Task: estimate the GGA-PBEsol result for Lu2O2S (P6_3/mmc).
Answer: Debye temperature from elastic constants 372.5 K

Task: estimate the HSE result for orthorhombic Ag3Sn (uniaxial strain ∥ [010]: -0.75%).
Answer: wavenumber of the lowest-lying optical phonon at the Brillouin zone centre (negative if imaginary) 61.83 cm⁻¹

Experiment gives unstrained CoSi (cubic, P213) a density of 6.6 g/cm³.
Q: What does r²SCAN give for CsCl-type CoSi (Pm-3m) (-2.25% biaxial strain in the (001) plane)?
A: The ρ_calc is 6.954 g/cm^3, the average nearest-neighbor distance is 2.382 Å, the shortest center-to-vertex distance in the Co coordination polyhedron is 2.382 Å, the first-shell Co bond distance (max.) is 2.382 Å and the (001) out-of-plane strain is 3.104 %.

Task: estimate the AM05 result for WNb2Si2 (P4/mbm).
Answer: density of states within about 0.2 eV of the Fermi energy 0.560 states/eV per atom

Task: estimate the r²SCAN result for CoMn (Pm-3m).
Answer: density of states within about 0.2 eV of the Fermi energy 0.747 states/eV per atom, mean Fermi velocity ⟨v_F⟩ 3.526 10⁵ m/s, spin polarization P close to the Fermi level 84.07 % and largest local magnetic moment (spin contribution) 3.072 Bohr magnetons

Q: What does GGA-PBEsol give for YGaAl2N4 (Pmm2) (uniaxial strain ∥ [010]: +2.4%)?
A: The wavenumber of the lowest-lying optical phonon at the Brillouin zone centre (negative if imaginary) is 132.9 cm⁻¹, the relative permittivity ε_r (electronic contribution, averaged over directions) is 6.020 and the long-wavelength refractive index n_∞ averaged over polarisation directions is 2.454.

Task: estimate the GGA-PBEsol result for CoB (Cmcm).
Answer: density of states within about 0.2 eV of the Fermi energy 0.350 states/eV per atom and mean Fermi velocity ⟨v_F⟩ 3.229 10⁵ m/s

Q: What does GGA-PBEsol give for Fe2Zn2OS3 (C222)?
A: The v_L (polycrystal) is 4.340 km s⁻¹, the isotropic aggregate V_S is 1.798 km s⁻¹ and the Debye temperature from elastic constants is 242.1 K.

Task: estimate the PBEsol+DMFT result for Zr3NiN (Cmcm).
Answer: largest paramagnetic-state d-shell local moment at long times 0.045 Bohr magnetons, maximum instantaneous local moment of a d shell 1.057 Bohr magnetons and quasi-particle mass in units of the bare band mass 1.069

Q: What does HSE give for CsRbLi4BiSb (Pmm2) (at 8 GPa)?
A: The calculated band-gap energy is 1.60 eV.

Task: estimate the GGA-PBEsol result for YAl3C3 (P6_3/mmc).
Answer: wavenumber of the lowest-lying optical phonon at the Brillouin zone centre (negative if imaginary) 47.14 cm⁻¹

Q: What does SCAN+rVV10 give for Ba2GeTe2F2 (P-4m2)?
A: The ΔE_f is -2.35 eV/atom.

Task: estimate the PET-MAD-S 1.6 (machine-learned potential) result for Ru3CdAl4 (Pmmm).
Answer: average volume per atom 14.2 A^3/atom

Q: What does N12-SX give for MgAg2SiSe4 (I-42m) (+1.5% uniaxial strain along [001])?
A: The calculated band-gap energy is 1.86 eV.

Task: estimate the PET-OMAD-S (machine-learned potential) result for Sc2O2Se (P-3m1).
Answer: c44 87.16 GPa, Poisson's ratio (Voigt–Reuss–Hill average) 0.272, v_L (polycrystal) 6.954 km s⁻¹, isotropic aggregate V_S 3.894 km s⁻¹ and Debye temperature from elastic constants 534.8 K

Q: What does PET-OMat-S (machine-learned potential) give for Y2InCu3 (P4mm) (remark: without LO-TO splitting)?
A: The highest-frequency Γ mode without LO–TO splitting is 183 cm⁻¹.

Q: What does GGA-PBEsol give for MnAgGa (P6_3/mmc) (in the unit cell of MnCuGa)?
A: The total magnetic moment per atom is 0.90 μB per atom.

Q: What does PBE0-1/3 give for RbNaMg2As2 (P4mm)?
A: The calculated band-gap energy is 2.52 eV.

Task: estimate the PET-OMAD-S+D3(BJ) (machine-learned potential) result for CuInSe2 (P-4m2) (under biaxial strain of +3% in the (001) plane).
Answer: elastic strain energy 6.910 meV per atom and mean in-plane stress σ_∥ (positive = tensile) 1.582 GPa

Task: estimate the GGA-PBEsol result for RbKCd2P2 (P-3m1).
Answer: Debye temperature from elastic constants 249.4 K

Q: What does r²SCAN give for ZnMg (R-3m)?
A: The wavenumber of the lowest-lying optical phonon at the Brillouin zone centre (negative if imaginary) is 74.91 cm⁻¹.

As measured, Ag3AuSe2 (I4132) has a volume of 20.52 Å³/atom (diffraction).
Task: estimate the HSE result for Ag3AuSe2 (R32).
Answer: average volume per atom 22.6 A^3/atom

Q: What does GGA-PBEsol give for Ti2Fe3S4 (Cm)?
A: The Poisson's ratio (Voigt–Reuss–Hill average) is 0.258, the v_L (polycrystal) is 5.916 km s⁻¹, the isotropic aggregate V_S is 3.377 km s⁻¹ and the Debye temperature from elastic constants is 464.0 K.

Task: estimate the PBEsol+SOC result for BaSrCrTaO6 (F-43m) (at 8 GPa) (remark: not the ground state).
Answer: total magnetic moment per atom 0.30 μB per atom